Computed values

With SevenNet-0 (machine-learned potential), we obtain for tetragonal BaTiO₃ (under uniaxial strain of -1% in the [001] direction) an average volume per atom of 14 A^3/atom. Experiment gives unstrained BaTiO3 (P4mm) a volume of 12.81 Å³/atom (298 K, diffraction).